DFT results

Calculations on the (10-11) surface of Ge4TeSe3 (P3m1) with r²SCAN yield a surface formation energy of 0.25 J m⁻².
With RPBE, we obtain for a (001) slab of Pd5RhTe4 (No. 5) (remark: relaxed again to a volume 9% larger than its try's) a RPBE ΔE_ads(*H) of 0.00 eV.
Calculations on Au3TaS4 (P-43m) with r²SCAN yield a crystallographic density D_x of 7.14 g/cm³, a decomposition energy ΔE_d (compound minus competing phases) of 133 meV/atom and a cohesive energy (E_coh) of 4.15 eV atom⁻¹.
Calculations on a (310) slab of orthorhombic perovskite bismuth indate (No. 33) with r²SCAN yield a surface formation energy of 0.85 J m⁻².
With r²SCAN, we obtain for PdSi (palladium monosilicide) (No. 198) an average volume per atom of 14.2 Å3/atom. Experimentally, PdSi (Pnma) has a volume of 14.51 Å³/atom (diffraction).
With r²SCAN, we obtain for Sr5Ru8O24(O2)2 (No. 2) a largest atom-resolved magnetic moment of 1.41 μB, a net magnetization of 0.00 T and a magnetic energy difference ΔE = E_other − E_FM (lowest-energy other order) of -199 meV per magnetic atom.
Calculations on Co4SiSb2 (No. 194) with r²SCAN yield a largest atom-resolved magnetic moment of 1.53 μB, a net magnetization of 0.00 T, an unsigned degree of spin polarisation at E_F of 0.00 % and a magnetic energy difference ΔE = E_other − E_FM (lowest-energy other order) of -15 meV per magnetic atom.
Calculations on Hg3Al2C (No. 194) with r²SCAN yield a crystallographic density D_x of 10.97 g/cm³, a cohesive energy (E_coh) of 2.66 eV atom⁻¹ and a density of states at the Fermi level of 0.308 per eV per atom.
With r²SCAN, we obtain for FePd (iron palladium) (No. 123) a crystallographic density D_x of 9.90 g/cm³, a decomposition energy ΔE_d (compound minus competing phases) of 31 meV/atom, a cohesive energy (E_coh) of 4.48 eV atom⁻¹ and a density of states at the Fermi level of 0.66 per eV per atom.
With r²SCAN, we obtain for La5Ni2Si3 (No. 63) a modulus of elasticity in shear of 22 GPa and a Young's modulus of 57 GPa.
With RPA on RPBE's orbitals, for r²SCAN's lowest face, we obtain for LaSn (No. 63) a γ_RPA of 0.87 J m⁻².
Calculations on Ta3Se (P4/ncc) with r²SCAN+rVV10 yield a crystallographic density D_x of 13.41 g/cm³, a decomposition energy ΔE_d (compound minus competing phases) of 10 meV/atom, a cohesive energy (E_coh) of 7.33 eV atom⁻¹ and a density of states at the Fermi level of 0.62 per eV per atom.
With r²SCAN, we obtain for a dilute Cu impurity in MgTi4C2N3 (No. 156) a dilute heat of solution of Cu of 1.71 eV, a solution enthalpy ΔH_sol of Cu at the solid solubility limit of 1.82 eV, a V(cell with one Cu solute) − V(pristine cell) of 7.1 Å^3 and a ΔH_sol(saturation) − ΔH_sol(elemental reference) of 0.11 eV.
With HSE06, we obtain for CaV3O6 (No. 12) a computed energy gap of 1.68 eV.
With revTPSS, we obtain for W2Cr3Ga (No. 164) an average volume per atom of 13.3 Å3/atom.
With r²SCAN+rVV10, we obtain for a (010) slab of BaSc4OsIrIn (No. 63) a work function φ of 2.19 eV.
With r²SCAN+rVV10, we obtain for Ba3SnP3 (No. 14) an average volume per atom of 31.4 Å3/atom.
Calculations on Ti4Au2SiN2 (No. 194) with r²SCAN yield a magnetic moment per atom of 0.00 μB/atom.
Calculations on W4NiSi8P16 (No. 160) with r²SCAN+rVV10 yield an average volume per atom of 18.0 Å3/atom.
Calculations on NaCdZn2AlSe5 (No. 19) with r²SCAN yield a computed direct band gap of 2.05 eV.
Calculations on Ac2HfS5 (Pnma) with r²SCAN yield an E_b (hydrogenic donor) of 33.8 meV, an effective donor Bohr radius a_D of 11.0 Å and a static dielectric constant for point-charge screening of 19.2.
Calculations on 9R-silicon carbide (start: r²SCAN) with G0W0 from r²SCAN yield a lowest direct r2SCAN+G0W0 bandgap of 4.83 eV and an energy difference between the lowest direct and fundamental quasiparticle gaps (G₀W₀, r²SCAN starting point) of 1.27 eV. As measured, SiC (3C, F-43m) has a smallest direct gap of 6.0 eV (298 K).
Calculations on Pd4V3Mo4N5 (No. 187) with r²SCAN yield a computed energy gap of 0.00 eV.
With LDA, we obtain for a (01-12) slab of NiAlO2 (No. 166) (nonmagnetic calculation) a work function φ of 4.82 eV.
With r²SCAN, we obtain for Re2CoOs (Cmcm) a crystallographic density D_x of 19.39 g/cm³, a decomposition energy ΔE_d (compound minus competing phases) of 15 meV/atom, a cohesive energy (E_coh) of 7.03 eV atom⁻¹ and a density of states at the Fermi level of 0.37 per eV per atom.
With r²SCAN, we obtain for MnCo2Sn3 (No. 65) a largest atom-resolved magnetic moment of 3.32 μB, a net magnetization of 0.00 T, an unsigned degree of spin polarisation at E_F of 0.00 % and a magnetic energy difference ΔE = E_other − E_FM (lowest-energy other order) of -10 meV per magnetic atom.
With r²SCAN, we obtain for Ca3Ni2 (No. 148) a computed energy gap of 0.00 eV.
Calculations on BiB3O6 (Pca21) with r²SCAN+rVV10 yield a crystallographic density D_x of 6.42 g/cm³, a decomposition energy ΔE_d (compound minus competing phases) of -41 meV/atom and a cohesive energy (E_coh) of 6.23 eV atom⁻¹. When BiB3O6 (C2) is measured, the density is 4.9 g/cm³.
With r²SCAN+rVV10, we obtain for a (10-10) slab of La3Dy3Cu2Si2S14 (No. 143) a surface formation energy of 0.82 J m⁻².
Calculations on LuAlTe3 (Pnnm) with HSE06+D3 yield a computed direct band gap of 1.47 eV, a computed energy gap including spin-orbit interaction of 1.17 eV, a crystallographic density D_x of 6.20 g/cm³ and a decomposition energy ΔE_d (compound minus competing phases) of 17 meV/atom.
Calculations on Ba3AlBi3 (No. 64) with HSE06 yield a computed direct band gap of 0.76 eV and a computed energy gap including spin-orbit interaction of 0.20 eV.
Calculations on a (0001) slab of NiGaSn (No. 166) (nonmagnetic calculation) with r²SCAN yield a surface formation energy of 0.75 J m⁻².